monoclinic Cd8SeS3Te4 in Pm, at 3 GPa | PET-MAD-S 1.6 (machine-learned potential) | volume 28.7 Å³/atom
SnTiO4 in Cc | PET-OMAD-S (machine-learned potential) | volume 24.2 Å³/atom
IrAl2 in Fm-3m, -1% uniaxial strain along [111] | r²SCAN | volume 16.6 Å³/atom
tetragonal Ta4CoFe3 in P4/mmm | PET-OMat-S (machine-learned potential) | volume 14.4 Å³/atom
rhombohedral WAl5 in R32, -2% biaxial strain in the (10-10) plane | PET-OMAD-S (machine-learned potential) | volume 14.8 Å³/atom
Cd5HgS3TeSe2 in Cm, -1.6% biaxial strain in the (001) plane | Stillinger-Weber (force field) | volume 26.7 Å³/atom
Ta2Co3Ir in R-3m | GGA-PBEsol | volume 13.1 Å³/atom
vacancy-ordered double perovskite Cs2SnCl6 in Fm-3m | MACE-MPA-0 (machine-learned potential) | volume 34.6 Å³/atom [lab value: volume = 30.97 Å³/atom (diffraction)]
tetragonal RhPt8 in I4/mmm | GFN1-xTB (tight binding) | volume 17.1 Å³/atom
orthorhombic Sc2MnTeO8 in Cmmm, spins alternating (110) planes | GGA-PBEsol | volume 11.2 Å³/atom
Hf2FePb in Cmcm | MACE-MPA-0 (machine-learned potential) | volume 19.7 Å³/atom
monoclinic Au2ZnSiSe2Te2 in C2 | r²SCAN | volume 26.4 Å³/atom
hexagonal TiB2, +1.2% uniaxial strain along [11-20] | HSE | volume 8.5 Å³/atom [lab value: unstrained TiB2 (P6/mmm): volume = 8.55 Å³/atom (diffraction)]
triclinic C6H4FNO2 in P-1, at 1.5 GPa | r2SCAN+D3(BJ) | volume 9.2 Å³/atom
tetragonal CsLaGe2O6 in P4/mmm | r²SCAN | volume 12.0 Å³/atom
orthorhombic VW3O8 in Immm, -1.2% uniaxial strain along [001] | GGA-PBEsol (remark: doubtful: the cell isn't fully relaxed) | volume 10.7 Å³/atom
TaB in Pnma | r2SCAN+SOC | volume 11.2 Å³/atom [lab value: TaB (Cmcm): volume = 11.21 Å³/atom (diffraction)]
Cd2SnGeP2Sb2 in C2 | PET-OMat-S (machine-learned potential) | volume 29.3 Å³/atom
rhombohedral Mg2PbHg4Se7 in R3m | r²SCAN | volume 29.9 Å³/atom
hexagonal Mg2RuAl in P63/mmc | r²SCAN | volume 17.5 Å³/atom
tetragonal Na2AlH5 in P4/mmm, +1.2% biaxial strain in the (110) plane | HSE | volume 12.3 Å³/atom
monoclinic La2Cu2Au3 in C2/m, at 2 GPa | SG4 | volume 19.7 Å³/atom
orthorhombic Sn2Pb3Si3 in Amm2, -0.75% biaxial strain in the (001) plane | r²SCAN | volume 31.0 Å³/atom
CaAu2Sn7 in I4/mmm, +2.25% uniaxial strain along [001] | SevenNet-l3i5 (machine-learned potential) | volume 26.9 Å³/atom
tetragonal SnPbSeTe in P4/nmm, +1.5% biaxial strain in the (001) plane | r2SCAN+rVV10 | volume 31.3 Å³/atom
rhombohedral In3AlP4 in R-3m, -3% uniaxial strain along [0001] | r²SCAN | volume 19.4 Å³/atom
cubic BeSe2 in Pa-3, at 2 GPa | PBEsol+D3 | volume 16.1 Å³/atom
orthorhombic VIrRhCo in Pmmm, at 2 GPa | SevenNet-l3i5 (machine-learned potential) | volume 13.0 Å³/atom
triclinic C10H4N2S2 in P-1, -1% biaxial strain in the (010) plane | HSE06+D3 | volume 12.8 Å³/atom [lab value: unstrained C10H4N2S2 (P-1): volume = 12.78 Å³/atom (173 K, diffraction)]
hexagonal PtNi6Ge in P-6m2, no spin | GGA-PBEsol | volume 11.3 Å³/atom
orthorhombic KCs3I4 in Cmmm | HSE | volume 56.3 Å³/atom
Ir4Au5 in I4/mmm | GGA-PBEsol | volume 15.9 Å³/atom